Calculated properties

formula, symmetry, system, experiment, method, average volume per atom [Å³/atom]
PdSe2Br6, #2, -, -, optB88-vdW, 30
güggenite (MgCu2O3), -, -, volume = 9.94 Å³/atom (diffraction), r2SCAN, 10
Pt5Cu7, #8, +1.5% biaxial strain in the (001) plane, -, CHGNet 0.3.0 (machine-learned potential), 14
MnBiO, #166, -, -, SevenNet-0 (machine-learned potential), 20